(100)-oriented ordered CsPt2Cd0.5Zn0.5 surface (space group Pmma) by PBE → surface energy σ 0.26 J m-2
LaSnI (space group R-3m) by r²SCAN+rVV10 → exfoliation energy normalised by in-plane area 11.8 meV/Å²
H3CO–Si(O)(O)–Si(O)(O)–PH2 dimer under +1.5% strain by VASP (PBE, half hole) → O 1s binding energy shift 0.79 eV, Si(2p) core-electron binding energy shift at the left atom 3.04 eV
MoTe2 with 10^20.51 niobium dopant atoms per cubic centimetre, synthesized at 800 °C with the anion share set to 0.35 by our DFT code (r²SCAN) → log10 p (cm^-3) 20.51, EA − EV 0.0649 eV, log₁₀(solubility/cm⁻³) 21.07, dopant chemical potential relative to saturation -0.260 eV
Y2Ni2O7 (space group Fd-3m) by PBEsol → magnetic moment per atom 0.00 Bohr magnetons per atom
Zr3Al3C5 (space group R3m) by r²SCAN → magnetic moment per atom 0.00 Bohr magnetons per atom
Tl2SnO3 (space group Cmcm) by r²SCAN → ΔEf -1.18 eV/atom
TiPt2 (space group I4/mmm) by r²SCAN → ΔEf -0.90 eV/atom
Pd/Ir(111) (ε = −1.5%) by our DFT code (PBE) → d-band center εd -2.35 eV, lowest exchange energy Eex with the second layer 0.57 eV, offset of OH above the linear scaling relation 0.05 eV, overpotential for the oxygen reduction reaction 0.793 V
PtTe5 (space group C2/m) by r²SCAN+D4 → computed Eg 0.00 eV
BaSi2 (barium disilicide) (space group P6/mmm), (20-21) slab by r²SCAN+rVV10 → surface energy σ 0.70 J m-2
OV (q = 0) with three side-site C atoms in zinc-blende SiC under applied strain components of −0.5%, −0.5% and +0.5% by r²SCAN with broken-symmetry determinants → singlet–triplet gap (ES − ET) 0.18 eV
(001)-oriented Ba4Ge4H surface (space group Pmmn) by r²SCAN+rVV10 → work function Φ 1.79 eV
1% tensile-strained H–Si3Ge3–H with electron doping of 6×10¹² cm⁻² by our DFT code (LDA, rigid bands) → energy-gap Stark shift -182 meV
Ba5Ge3H (space group I4/mcm) by r²SCAN+rVV10 → V/N 32.8 Å³/atom
CsCu3Au6 (space group P-31m) by PBE → density 10.88 g/cc, signed distance to the hull of all other phases (positive above) 88 meV/atom, cohesive energy 2.99 eV/atom, density of states at the Fermi level 0.34 per eV per atom
Cr3TcRu5Ge3 (space group P3m1) by PBEsol → V/N 13.1 Å³/atom
(11-20)-oriented CeThN3H surface (space group P3m1) by r²SCAN+rVV10 → surface energy σ 1.33 J m-2
CuI (space group P4/nmm) by DD-r²SCANH with spin-orbit coupling → smallest vertical gap relative to the band gap Eg, both from DD-r2SCANH 0.00 eV
(13-1)-oriented ordered W0.25Mo1.75N3 surface (space group Cm) by r²SCAN → surface energy σ 2.69 J m-2
Tl2AlBS4 (space group C2) by r²SCAN → density 4.93 g/cc, signed distance to the hull of all other phases (positive above) 71 meV/atom, cohesive energy 3.95 eV/atom
Ge, doped with 10^20.4 cm⁻³ Ga, grown at 650 °C by our DFT code (r²SCAN) → log10 p (cm^-3) 20.40, log₁₀(solubility/cm⁻³) 20.78
(011)-oriented La3Ni2Cu2Zn4 surface (space group Immm) by r²SCAN → r2SCAN E_ads(CH4, molecular) -0.19 eV
brannerite cadmium metavanadate by r²SCAN+rVV10 → V/N 11.7 Å³/atom; vs measured: volume 12.01 Å³/atom (diffraction)